crystal, space group, case, theory, remark, result, lab value
m-Li2ZrO3, -, "(010) slab, slab thickness = 13.6 Å", DFT-PBE, -, mean distance to the nearest neighbour 2.002 Å; distance between the film's outermost nuclei 12.47 Å; shortest distance between two atoms 1.947 Å, -
rhombohedral gallium aluminum phosphide (GaAlP2), R3m, "(11-20) slab, slab thickness = 5.8 Å", HSEsol, -, electron affinity 5.01 eV, -
cubic Au, Fm-3m, "(111) slab, slab thickness = 14.2 Å", EAM (force field), -, surface energy 1.20 J/m², Au (Fm-3m): mean surface energy = 1.41 J/m² (near melting point)
monoclinic molybdenum rhenium sulfide (MoReS4), Pm, "ultrathin sheet, 1 monolayer", PBE+D3(BJ), -, work function 4.47 eV, -
zinc-blende InSb, F-43m, "(110) slab, slab thickness = 4.7 Å", HSEsol, -, ionization potential 5.28 eV, "ionisation energy = 4.77 eV (single crystal, (110) face, photoelectric threshold)"
orthorhombic GeS, Pnma, "ultrathin sheet, 3-layer", DFT-r2SCAN, -, electron affinity 3.54 eV, GeS (Pnma): electron affinity = 4.11 eV (photoemission ionisation energy minus band gap)
Sn2S3Se, Ima2, "Fe substituting for Sn (next to 5 S and 1 Se), 1 in 8", DFT-PBE, -, substitution energy 0.68 eV, -
orthorhombic tungsten molybdenum silicide (WMoSi4), Cmmm, "(010) slab, slab thickness = 11.8 Å", DFT-PBEsol, -, density of states within about 0.2 eV of the Fermi level 0.415 states/eV per atom, -
trigonal cesium gold sulfide (Cs4Au6S5), P31m, "V_S⁰ (3-fold site), 30-atom simulation cell, with respect to the elemental phases", DFT-PBE, -, defect formation energy 1.54 eV, -
tetragonal Ni2MnFe intermetallic, P4/mmm, -, DFT (LDA), -, net moment 1.81 μB per atom, -
tetragonal Zr3GeO8, I-42m, "V_Zr⁰ (8-fold site), 24 atoms/cell", DFT-PBE, doubtful, net spin moment of the cell 4 μB, -
tetragonal lanthanum ruthenium silicide (LaRuSi), P4/nmm, "Sb_Si, substituted fraction x = 1/8", TPSS, -, density of states within about 0.4 eV of the Fermi level 0.664 states/eV per atom, -
cubic La4Mg3Zn intermetallic, Im-3m, -, DFT-r2SCAN, -, energy of formation -0.16 eV per atom, -
Rh2O3(II)-type In2O3, -, "Ga_In, 6.25% Ga-doped", DFT-PBEsol, -, lattice constant a 7.943 Å; lattice constant b 5.494 Å; lattice constant c 5.586 Å; mean distance from the doped site to its 6 nearest neighbours 2.062 Å; change in volume per atom -1.547 %, -
Ge3C, P3m1, "(11-20) surface, 7.2 Å film", vdW-DF-cx, -, electron affinity 4.11 eV, -
monoclinic GeSi9C2, Cm, "Al_Si (site 4 of 9), substituted fraction x = 1/18", optB88-vdW, -, substitution energy 0.07 eV, -
ZrSi2-type HfGe2, -, "(001) slab, slab thickness = 5.6 Å", DFT-PBE, -, work function 4.05 eV, -
Ge2Si, P3m1, "neutral Ge-on-Si antisite (site 4 of 4), 48-atom cell", DFT-PBEsol, -, mean outward shift of the defect site's first shell of neighbours 0.035 Å; largest shift of a host atom 0.045 Å, -
orthorhombic RuCuAl12 intermetallic, Amm2, "Cd_Al (next to 9 Al and 2 Ru), substituted fraction x = 1/48", DFT-PBE, doubtful: it includes the strain energy of another functional's geometry, substitution energy 0.52 eV, -
cubic tin sulfide (SnS2), Fd-3m, -, SevenNet-0 (machine-learned potential), -, volume 24.5 Å³ per atom, -
rhombohedral SrCaSTe, R3m, "Sr_Ca⁰, 28-atom simulation cell, with respect to the elemental phases", MACE-MPA-0+D3(BJ) (machine-learned potential), -, defect formation energy 0.00 eV, -
FeB-type TiB, -, "H_i⁰, 32-atom cell, B-rich growth conditions", DFT-r2SCAN, -, defect formation energy -0.35 eV, -
orthorhombic In2GaAsSb2, Imm2, "(010) slab, slab thickness = 20.2 Å", DFT-r2SCAN, doubtful: it includes the strain energy of another functional's geometry, surface energy 0.48 J/m², -
trigonal indium aluminum arsenide (InAlAs2), P3m1, "(11-20) slab, slab thickness = 8.3 Å", DFT-PBEsol, -, electron affinity 3.90 eV, -